Computed values

At the HSE06 level, ordered In$_{0.2}$Ga$_{0.8}$P$_{0.4}$As$_{0.6}$ (Imm2, no. 44) ((001) in-plane biaxial strain of -4.5%) shows a calculated lowest direct bandgap of 1.635 eV, a strain energy E$_s$ of 38.78 meV/atom and a direction-averaged in-plane stress σ$_{ip}$ (positive for tension) of -6.575 GPa.

At the PBEsol level, CdMnS$_2$ (Cm, no. 8) ((100) in-plane biaxial strain of -1%) (remark: doubtful) shows a hole effective mass (harmonic mean over directions) of 0.844 m0.

According to r2SCAN, ordered CdS$_{0.5}$Se$_{0.25}$Te$_{0.25}$ (I-42m, no. 121) has a conduction-band effective mass of 0.11 m0.

At the PBEsol level, Cu$_2$GeS$_2$Te (Imm2, no. 44) shows a volume of 20 Å3/atom.

At the LDA level, Ti3Mo2C2N3 (R3m) (at 5 GPa) shows a density of states N(E) averaged over approximately E$_F$ ± 0.2 eV of 0.492 states/eV per atom.

According to mBEEF, ferroelectric orthorhombic O$_2$Zr (+3% shear, axes [010] and [100]) has a hole effective mass (harmonic mean over directions) of 2.133 m0.

According to HISS, C6H10Cl4N4Pd (P-1) (on the lattice of C6H10Cl4N4Ni) has a calculated lowest direct bandgap of 4.451 eV.

At the r2SCAN level, Al$_6$As$_4$NP (Pm, no. 6) shows a calculated lowest direct bandgap of 0.336 eV.

According to HSE06, SeY (Fm-3m, no. 225) (using the YPo cell parameters) (remark: without LO-TO splitting) has a highest-frequency Γ mode without LO–TO splitting of 99 cm-1.

According to HSE06, Si (C2/m, no. 12) ((010) in-plane biaxial strain of +1.2%) (remark: without LO-TO splitting) has a highest-frequency Γ mode without LO–TO splitting of 540 cm-1. Experiment gives unstrained Si (diamond cubic, Fd-3m) a highest zone-centre phonon of 520 cm⁻¹ (single crystal, micro-Raman).

According to r2SCAN, CuGa$_2$Te$_4$ (C2, no. 5) has a volume of 29 Å3/atom.

According to r²SCAN+D3(BJ), tetragonal CHN (remark: doubtful: two programs disagree under rVV10) has a volume of 13 Å3/atom.

According to PET-OMat-S (machine-learned potential), S$_4$Sc$_5$Sn (I4/m, no. 87) has a K$_0$ of 88 GPa.

At the rVV10 level, NbS$_5$TeW$_2$ (P3m1, no. 156) shows a C33 of 57.83 GPa, a C44 of 12.24 GPa and a Poisson's ratio ν$_H$ in the Hill approximation of 0.257.

At the PBEsol level, Na2MnF6 (P-31m) (spins alternating (0001) planes) shows a volume of 13 Å3/atom.

At the SCAN level, CuScSeTe (R3m, no. 160) shows a calculated lowest direct bandgap of 1.047 eV.

At the PBEsol level, Zn3GeO4 (P1) shows an enthalpy of formation of -1.3 eV/atom.

According to PBEsol, F$_6$NiSb (R-3, no. 148) (external pressure of 4.5 GPa) has a volume of 12 Å3/atom.

According to PBE0, Mg$_3$S$_2$Te (P-3m1, no. 164) has a calculated band gap E$_g$ of 1.5 eV.

According to rVV10, thiourea (CH4N2S) (Pnma) (at 6 GPa) has a conduction-band effective mass of 1.22 m0.

According to MACE-MPA-0+D3(BJ) (machine-learned potential), AuS$_3$SrY (P2$_1$/m, no. 11) has a G$_{Hill}$ of 28.71 GPa, a modulus of elasticity (Hill average) of 73.84 GPa, a Poisson's ratio ν$_H$ in the Hill approximation of 0.286, a v$_L$ (polycrystal) of 4.100 km s⁻¹, a speed of sound (shear waves, polycrystal) of 2.244 km s⁻¹ and a Θ$_D$ (elastic) of 262.7 K.

According to r2SCAN, Al$_5$As$_3$Se$_3$ (Pmm2, no. 25) (external pressure of 1 GPa) (remark: doubtful) has a conduction-band effective mass of 0.34 m0.

According to GFN1-xTB (tight binding), C$_2$Ge$_3$ (I-4m2, no. 119) (external pressure of 2 GPa) has a volume of 15 Å3/atom.

According to PBEsol, Ca4Au2O (P21/m) has an enthalpy of formation of -1.2 eV/atom.

At the PBEsol level, Sr2Mg2ZnAu3Al4 (Cm) (on the lattice of Sr2Mg2ZnAu3Ga4) (remark: doubtful) shows a density of states N(E) averaged over approximately E$_F$ ± 0.4 eV of 0.379 states/eV per atom.

At the LDA level, InMg$_2$Pt$_2$Zn (P-4m2, no. 115) (external pressure of 8 GPa) shows a volume of 18 Å3/atom.

According to LAK, AsB$_4$BiSb$_2$ (Amm2, no. 38) ((001) in-plane biaxial strain of -1.6%) has a calculated band gap E$_g$ of 0.8 eV.

According to PBEsol, Cd$_5$MgSe$_6$ (P-62m, no. 189) has an enthalpy of formation of -0.6 eV/atom.

At the r2SCAN level, GeSb (R3m, no. 160) (using the SiSb cell parameters) shows a density of states N(E) averaged over approximately E$_F$ ± 0.2 eV of 0.059 states/eV per atom.

According to r2SCAN, Ca$_3$Cu$_4$In$_2$ (C2/m, no. 12) has a volume of 22 Å3/atom.

According to HSE06+D3(BJ), C$_3$H$_9$In (P4$_2$/n, no. 86) (external pressure of 1.5 GPa) has a calculated band gap E$_g$ of 5.2 eV.

At the PET-OMAD-S (machine-learned potential) level, AlC$_2$HfNb$_2$ (P6$_3$/mmc, no. 194) shows a frequency of the lowest Γ-point optical mode (negative values denote imaginary frequencies) of 59.47 cm-1.